compound  space group  case  measured  method  remark  calculated electronic band gap [eV]
NiAgCu2In2  #156  -  -  BLYP  -  0.0
Pb3GeS3Se  #160  -  -  optB88-vdW  -  0.5
wurtzite-kesterite Ag2ZnSiS4  -  uniaxially strained by +1.5% along [010]  unstrained Ag2ZnSiS4 (monoclinic, Pc): band gap 3.28 eV (direct)  hybrid DFT (HSE06)  -  3.0
Nb3Ru5Ni4  #47  -3% equibiaxial strain in (100)  -  HISS  -  0.0
CaCdCu4O6  #25  -  -  PBEsol+DMFT  -  1.8
CrNi6Sb  #123  -  -  DFT (r2SCAN)  -  0.0
InCuAl2O4  #187  -  -  DFT-PBEsol  doubtful: the gap is so narrow that the bands may be crossed or inverted  0.0
Au2In5  C2/m  -  -  hybrid DFT (HSE06)  -  0.0
AgCNS  C2/c  +4.5% shear strain between [100] and [010]  AgCNS (C2/c): band gap 3.4 eV (powder, nanostructure, diffuse reflectance)  hybrid DFT (HSE06)  -  3.5
SrPbH2O2ClBr  #156  uniaxially strained by +0.8% along [11-20]  -  hybrid DFT (HSE06)  -  4.1
Co3PdNi2  #38  -  -  HISS  -  0.0
LiLuNiPb  #216  -  -  hybrid DFT (HSE06)  -  0.4